With r2SCANh, we obtain for trigonal ordered CaZr0.125Ti0.875TeO6 (P312, trigonal) a theoretical E_gap of 4.0 eV.

With HSE06, we obtain for orthorhombic AsBiMg2O6 (Cmcm, orthorhombic) a theoretical E_gap of 4.9 eV.

Calculations on rhombohedral ordered Ge0.125Si0.875 (R3m, rhombohedral) with HSE06 yield a theoretical E_gap of 1.1 eV.

With HSE06, we obtain for orthorhombic GaS6Y3 (Cmc2_1, orthorhombic) a theoretical E_gap of 3.1 eV. When it is measured, the band gap is 2.88 eV (powder, optical absorption edge).

With HSE06, we obtain for tetragonal F8Na5Tl (I-4, tetragonal) a theoretical E_gap of 5.4 eV.

Calculations on orthorhombic B4TaY (Pbam, orthorhombic) with r2SCAN yield a theoretical E_gap of 0.0 eV.

Calculations on triclinic Mo2Nb3Ti4 (P-1, triclinic) with r2SCAN yield a theoretical E_gap of 0.0 eV.

Calculations on NaCaAsO4 (Pnma) with HSE06 yield a theoretical E_gap of 5.7 eV.